First-principles data

Task: estimate the r2SCAN meta-GGA result for NaCo2O4H [P-3m1].
Answer: wavenumber of the strongest IR band 1344 cm-1, band strength A of the most intense infrared absorption 5910 km/mol per formula unit, total IR intensity per unit volume 135.89 km/mol per Å³ and maximum phonon frequency ω_max at the Gamma point (no NAC) 1349 cm-1

Q: What does PBEsol+U give for manganese(IV) oxide (MnO2) [Pbcn, orthorhombic] (remark: with a line 88% as strong at 513 cm⁻¹)?
A: The wavenumber of the strongest IR band is 548 cm-1.

Task: estimate the r²SCAN+rVV10 result for BeAs2 (beryllium arsenide) [C2/c, monoclinic].
Answer: wavenumber of the strongest IR band 542 cm-1, band strength A of the most intense infrared absorption 52 km/mol per formula unit, total IR intensity per unit volume 3.41 km/mol per Å³, fraction of the total IR intensity in the strongest line 27 % and maximum phonon frequency ω_max at the Gamma point (no NAC) 607 cm-1

Task: estimate the r²SCAN+D4 result for rhodium(III) oxide hydroxide (RhO(OH)) [Pmn2_1, orthorhombic].
Answer: wavenumber of the strongest IR band 1769 cm-1, band strength A of the most intense infrared absorption 3542 km/mol per formula unit, total IR intensity per unit volume 204.01 km/mol per Å³ and maximum phonon frequency ω_max at the Gamma point (no NAC) 1769 cm-1

Q: What does PBE+U+D3 give for rhombohedral chromium trichloride [R-3, rhombohedral]?
A: The wavenumber of the strongest IR band is 312 cm-1, the band strength A of the most intense infrared absorption is 506 km/mol per formula unit, the total IR intensity per unit volume is 6.72 km/mol per Å³, the fraction of the total IR intensity in the strongest line is 84 % and the maximum phonon frequency ω_max at the Gamma point (no NAC) is 367 cm-1.

Q: What does r²SCAN+rVV10 give for NaBeP (sodium beryllium phosphide) [P4/nmm, tetragonal]?
A: The wavenumber of the strongest IR band is 395 cm-1, the band strength A of the most intense infrared absorption is 1205 km/mol per formula unit, the total IR intensity per unit volume is 31.85 km/mol per Å³, the fraction of the total IR intensity in the strongest line is 81 % and the maximum phonon frequency ω_max at the Gamma point (no NAC) is 602 cm-1.

When MnO (rhombohedrally distorted rock salt, type-II antiferromagnetic, Fm-3m) is measured, the highest zone-centre phonon is 293.6 cm⁻¹ (single crystal, 4.3 K, inelastic neutron scattering).
Task: estimate the PBEsol+U result for manganese monoxide (MnO) [I-4m2, tetragonal].
Answer: wavenumber of the strongest IR band 394 cm-1, band strength A of the most intense infrared absorption 734 km/mol per formula unit, total IR intensity per unit volume 38.79 km/mol per Å³, fraction of the total IR intensity in the strongest line 71 % and maximum phonon frequency ω_max at the Gamma point (no NAC) 394 cm-1